| crystal | space group | functional | cell volume per atom [Å³/atom] | experiment |
|---|---|---|---|---|
| Ta3C2 | R-3m, rhombohedral | GGA-PBEsol | 13 | - |
| CaScTaIr2 | I-4m2, tetragonal | GGA-PBEsol | 21 | - |
| HfTiMoC2N | Imm2 | r²SCAN | 11 | - |
| BiAs2SbSe2Te4 | Pm, monoclinic | rev-vdW-DF2 | 29 | - |
| Rb2PdF6 | Fm-3m, cubic | PET-MAD-S 1.6 (machine-learned potential) | 17 | volume 17.48 Å³/atom (diffraction) |
| LaIr2Ge2 | P4/nmm, tetragonal | GGA-PBEsol | 18 | - |
| ordered SrIrSi2.5Ge0.5 | Amm2, orthorhombic | r²SCAN | 19 | - |
| NbVB2 | I41md, tetragonal | r²SCAN | 10 | - |